| Crystal | Space group | Case | Method | Result | expt. |
|---|---|---|---|---|---|
| delafossite TaCuN2 | R-3m, #166 | - | TASK | calculated excess of the least direct gap over the band gap in TASK 0.28 eV | - |
| Cl\|Si1Ge4Si1\|CCH at +2% strain with 10.5×10¹² holes per cm² | - | - | VASP (PBE, rigid bands) | Stark shift of the gap -61 meV; gate voltage -1.55 V; capacitance-equivalent thickness 1.74 nm | - |
| orthorhombic FeWP(012) surface | Pnma, #62 | - | r2SCAN | surface energy 2.04 J/m2 | - |
| double perovskite Sr2AlTaO6 | Fm-3m | - | r2SCAN | volume 11.8 Å³/atom | - |
| tetragonal VCu3O4 | I-42m, #121 | - | DD-r²SCANH with spin-orbit coupling | excess of the least direct gap over the band gap by DD-r2SCANH 0.16 eV | - |
| HoCuPb | P63mc | - | r2SCAN | volume 21.9 Å³/atom | - |
| B2 RhSc | Pm-3m, #221 | - | r2SCAN | formation energy -1.07 eV/atom | formation enthalpy = -189 kJ/mol |
| trigonal Cu2Te | P-3m1, #164 | - | r2SCAN | net magnetic moment 0.00 μB/atom | - |
| tetragonal YBaSb | I4/mmm, #139 | face: (0 0 1) | r²SCAN+rVV10 | mean surface energy of the equilibrium shape 0.56 J/m²; share of the equilibrium shape on its main form of face 45 %; flatness of the equilibrium shape 1.88; elongation of the equilibrium shape 1; formation energy of a 5 nm particle -0.861 eV per atom; share of the equilibrium shape on {001} 45 % | - |
| monoclinic BiHg2O4B | Cm, #8 | - | HSE06 | calculated band gap 2.60 eV | - |
| rhombohedral MgNa2Sb4O12 | R-3, #148 | - | r2SCAN | volume 12.3 Å³/atom | - |
| monoclinic Mg8Lu4H | Cm, #8 | nonmagnetic calculation | r2SCAN | density 4.99 g/cm³; cohesive energy 2.65 eV/atom; states at Fermi level 0.74 per eV per atom | - |